1. Mg(OH)F (magnesium hydroxide fluoride) [R-3m, rhombohedral]: r2SCAN+rVV10 density 2.80 g/cm³, cohesive energy 4.56 eV/atom; vs experimental value: Mg(OH)F (phase not stated): density = 2.743 g/cm³ (X-ray density, X-ray cell volume)
2. LiMgGaO3 [Cmc21], atoms: as cut: G0W0 from r2SCAN calculated band gap by G0W0 5.75 eV
3. Ca<sub>3</sub>(PO<sub>4</sub>)<sub>2</sub> (tricalcium orthophosphate) [P2<sub>1</sub>/c, monoclinic]: r2SCAN formation energy -3.1 eV per atom; vs experimental value: formation enthalpy = -4109.9 kJ/mol (α, single crystal, 298 K)
4. Ca4PdO5 [I4/m], no spin: r2SCAN+rVV10 formation energy -2.6 eV per atom
5. (1 0 1)-oriented YNiSn<sub>3</sub> surface [Cmmm, orthorhombic], ISPIN = 1: r2SCAN work function 3.9 eV
6. wurtzite BeO [P63mc]: r2SCAN+U magnetic moment 0.0 μB per atom
7. Cs7Zn12InSe16 [P1]: r2SCAN+rVV10 volume 28 Å³ per atom
8. Ba<sub>4</sub>Ti<sub>11</sub>O<sub>26</sub> [P1, triclinic]: r2SCAN+rVV10 formation energy -3.4 eV per atom
9. RaSnO<sub>3</sub> [P6<sub>3</sub>/mmc, hexagonal]: HSE06 calculated band gap 3.1 eV
10. V<sub>2</sub>Mo<sub>3</sub>O<sub>12</sub> [P2<sub>1</sub>2<sub>1</sub>2, orthorhombic]: r2SCAN+U density 3.43 g/cm³, energy above competing phases 33 meV/atom
11. Ni<sub>13</sub>MnO<sub>14</sub> [P-1, triclinic]: r2SCAN+U magnetic moment 0.1 μB per atom
12. weberite-type La3TaO7 [Cmcm]: r2SCAN+rVV10, without spin-orbit coupling, averaged at 300 K, over all directions mean hole mass 2.22 mₑ
13. Na<sub>2</sub>Mg<sub>2</sub>NiGa<sub>4</sub>Al<sub>18</sub>Ti<sub>2</sub>O<sub>41</sub> [Cm, monoclinic]: r2SCAN volume 10 Å³ per atom
14. Ta<sub>5</sub>P<sub>4</sub> [I4/m, tetragonal]: r2SCAN volume 17 Å³ per atom
15. Cr<sub>9</sub>Si<sub>2</sub>O<sub>15</sub>(CH<sub>3</sub>)<sub>2</sub>(BO<sub>3</sub>) [P-1, triclinic]: r2SCAN+U+rVV10 formation energy -2.0 eV per atom
16. GeS<sub>2</sub> (germanium disulphide) [I-43m, cubic], (1 1 0)-oriented surface: r2SCAN+rVV10 surface energy 0.4 J/m²
17. Mg<sub>2</sub>TlIn<sub>5</sub>Si<sub>2</sub>As<sub>2</sub>P<sub>8</sub> [P-42<sub>1</sub>m, tetragonal]: r2SCAN shear modulus 33 GPa, Young's modulus 86 GPa
18. tetragonal strontium tin oxide [I4/mcm, tetragonal]: r2SCAN formation energy -2.5 eV per atom
19. (0 0 1)-oriented Cr<sub>3</sub>Ru<sub>2</sub>InGe surface [P4/nmm, tetragonal]: r2SCAN work function 4.7 eV
20. Ti<sub>3</sub>Fe<sub>3</sub>AlSb<sub>3</sub> [Imm2, orthorhombic]: r2SCAN volume 16 Å³ per atom
21. Zn<sub>3</sub>SnO<sub>2</sub>F<sub>6</sub> [P2/m, monoclinic]: DD-r2SCANH with spin-orbit coupling excess of the least direct gap over the band gap by DD-r2SCANH 0.00 eV
22. ZnAlPS [Pna2<sub>1</sub>, orthorhombic]: r2SCAN formation energy -0.8 eV per atom
23. Ag<sub>2</sub>WS<sub>4</sub> (silver tetrathiotungstate) [I-42m, tetragonal], ISPIN = 1: r2SCAN+rVV10 volume 24 Å³ per atom
24. Mg2AsN3 [Cc]: HSE06 calculated band gap 3.9 eV
25. (1 0 3)-oriented CaGdPt<sub>2</sub> surface [P4/mmm, tetragonal]: r2SCAN surface energy 1.1 J/m²
26. (10-17)-oriented Li<sub>2</sub>CaRh<sub>2</sub>Ga<sub>2</sub> surface [R-3m, rhombohedral]: r2SCAN+rVV10 work function 3.0 eV
27. Rb<sub>3</sub>Zr<sub>2</sub>I<sub>7</sub> [C2/c, monoclinic]: PBEsol magnetic moment 0.0 μB per atom
28. Au (gold) [Cmcm, orthorhombic]: r2SCAN+D4 volume 17 Å³ per atom; vs experimental value: Au (Fm-3m): volume = 16.96 Å³/atom (diffraction)
29. ZrTaCo4 [F-43m], (100) surface: r2SCAN work function 4.4 eV
30. LiCuAl<sub>2</sub>O<sub>4</sub> [P-3m1, trigonal]: r2SCAN bulk modulus 166 GPa
31. (1 0 0)-oriented A15 trivanadium silicide surface [Pm-3n, cubic]: PET-MAD, on structures that it relaxed and DFT didn't (remark: on (100), with the saddle 0.13 eV below the gas) barrier to splitting gaseous CH4 by a learned potential, which relaxed the structures 0.00 eV
32. Ca<sub>2</sub>C<sub>3</sub> [Pa-3, cubic]: r2SCAN+rVV10 formation energy -0.3 eV per atom